Calculated properties

[DFT-HSE06] Rb2Sn2Te3 (P21/c): calculated band-gap energy = 1.52 eV
[DFT-HSE06] HfBeBi (Cmcm): calculated band-gap energy = 0.00 eV
[DFT-r2SCAN] monoclinic manganese(II) metavanadate: calculated band-gap energy = 0.96 eV; vs expt.: band gap 1.31 eV (powder, diffuse reflectance)
[DFT-HSE06] CdSnAsP (I212121, no. 24): calculated band-gap energy = 0.69 eV
[DFT-HSE06] Cu2MgSiTe2S2 (C2): calculated band-gap energy = 2.21 eV
[DFT-HSE06] βII-lithium iron orthosilicate: calculated band-gap energy = 3.69 eV
[DFT-HSE06] Ca24Hf3NbO32 (P4/mmm): calculated band-gap energy = 1.77 eV
[r2SCANh] Cu24Ta8OSe31 (R3m): calculated band-gap energy = 2.36 eV
[DFT-r2SCAN] Cu2Mg11O13 (Immm, no. 71): calculated band-gap energy = 0.00 eV
[DD-r2SCANH with spin-orbit coupling] β-thallium(I) tellurite: calculated band-gap energy = 3.56 eV
[DFT-HSE06] In12TaSb3O28 (C2/m): calculated band-gap energy = 2.48 eV
[DFT-HSE06] MgHfF6 (Fm-3m, no. 225): calculated band-gap energy = 9.73 eV
[DFT-HSE06] NbV15Si8O56 (R3, no. 146): calculated band-gap energy = 3.92 eV
[DFT-r2SCAN] ScHfRu2 (Fm-3m, no. 225): calculated band-gap energy = 0.00 eV
[r2SCAN+rVV10] Sc4As3S (R-3m, no. 166): calculated band-gap energy = 0.00 eV
[DFT-HSE06] sodium sulfocyanate (Pnma, no. 62): calculated band-gap energy = 5.34 eV
[DFT-r2SCAN] Li2In3SbO8 (R-3m, no. 166): calculated band-gap energy = 2.71 eV
[DFT-HSE06] NaCuZrS3 (Cmcm, no. 63): calculated band-gap energy = 1.47 eV; vs expt.: band gap 1.4 eV (powder, diffuse reflectance)
[DFT-HSE06] strontium hafnium oxide (R-3, no. 148): calculated band-gap energy = 6.19 eV; vs expt.: SrHfO3 (cubic perovskite, Pm-3m): band gap 6.1 eV
[DFT-HSE06] Cd3BeSe4 (P-43m, no. 215): calculated band-gap energy = 2.12 eV
[DFT-r2SCAN] chalcopyrite-type CuPN2: calculated band-gap energy = 2.12 eV
[an optimally tuned hybrid with spin-orbit coupling] sodium hexafluorobismuthate (R-3, no. 148): calculated band-gap energy = 7.99 eV
[DFT-HSE06] (C6H13N2)(H2AsO4)·H2O (P-1, no. 2): calculated band-gap energy = 5.59 eV
[DFT-HSE06] CaMo2O4 (I-4m2, no. 119): calculated band-gap energy = 1.78 eV